formula & symmetry & system & theory & remark & computed minimum vertical gap between the valence and conduction bands [eV] & expt. \\
\hline
stephanite (Ag₅SbS₄) & - & - & HSE06 & - & 1.59 & band gap = 1.6 eV (stephanite) \\
TlAsS₂ & P2₁/c, #14 & r2SCAN+rVV10 optimized structure & DD-RSH-CAM with spin-orbit coupling & - & 2.47 & band gap = 1.8 eV (lorandite) \\
Sr₄V₂O₄(Se₂O₅)(SeO₃)₄ & Fdd2, #43 & at the r2SCAN geometry & LC-ωPBE & - & 9.68 & band gap = 2.66 eV (powder, UV-vis diffuse reflectance) \\
cubanite (CuFe₂S₃) & - & - & HSE06+D3 & D3 may have made this false & 1.98 & - \\
2-MnP₄ & - & - & optB88-vdW & - & 0.57 & MnP4 (monoclinic 8-layer (8L), C2/c): band gap = 0.28 eV (single crystal, thermal gap, twice the resistivity activation energy, resistivity vs temperature) \\
SrCu₂O₂ & I4₁/amd, #141 & - & HSE06 & - & 3.23 & optical gap = 3.3 eV (tetragonal, direct, approximate) \\
tetragonal CsAuI₃ perovskite & I4/mmm, #139 & - & HSE06, corrected for spin-orbit coupling & - & 1.32 & band gap = 1.31 eV (mixed-valence double perovskite, direct) \\
Cs2CdGe3S8 & P212121 & - & HSE06+D3 & - & 3.42 & band gap = 3.38 eV (orthorhombic) \\
wurtzite BeO & P63mc & - & HSEsol & - & 9.68 & band gap = 10.59 eV (wurtzite) \\
1T-ZrSe2 & P-3m1 & on the r2SCAN+rVV10 structure & LC-ωPBE & - & 6.25 & smallest direct gap = 1.61 eV \\
CsBa₂SnS₄Cl & P2₁/c, #14 & r2SCAN+rVV10 optimized structure & G₀W₀@r²SCAN, plus r²SCAN's shift by spin-orbit coupling & - & 4.49 & - \\
chalcopyrite AgInS2 & I-42d & - & HSE06+D3 & - & 1.56 & band gap = 1.9 eV (chalcopyrite) \\
beta-KBiSe₂ & - & - & HSE06+D3 & - & 2.13 & KBiSe2 (alloy, Fm-3m): band gap = 0.84 eV (diffuse reflectance) \\
AuTeI & P2₁/c, #14 & r2SCAN+rVV10 optimized structure & QSGW & - & 1.73 & optical gap = 0.9 eV (approximate value, spectral reflectance) \\
orthorhombic CaGeO₃ perovskite & - & - & r²SCAN+D3 & - & 3.06 & - \\
Cs₂CdSn₃Se₈ & P2₁2₁2₁, #19 & - & PBE0 & - & 3.02 & band gap = 2.16 eV (orthorhombic) \\
trirutile-type MgTa₂O₆ & - & - & HSEsol & - & 4.50 & band gap = 4.28 eV (absorption edge in optical transmission) \\
hexagonal CdS & - & - & LAK & - & 1.83 & band gap = 2.4 eV (295 K) \\
spinel ZnGa₂O₄ & Fd3̄m, #227 & - & PBE0 & - & 5.31 & - \\
ErCl₃ & C2/m, #12 & - & BEEF-vdW & 4f levels left out & 5.07 & - \\
LiZnN & F4̄3m, #216 & at the r2SCAN geometry & B3LYP & - & 2.33 & band gap = 1.98 eV (photoacoustic spectroscopy) \\
SrHI₃O₉ & P2₁/c, #14 & at the r2SCAN geometry & HSE06 & - & 4.59 & - \\
Rb2Zn3(SeO3)4 & P21/c & - & HSE06 & - & 5.73 & - \\
CdSb & Pbca, #61 & r2SCAN+rVV10 optimized structure & HISS & - & 1.04 & - \\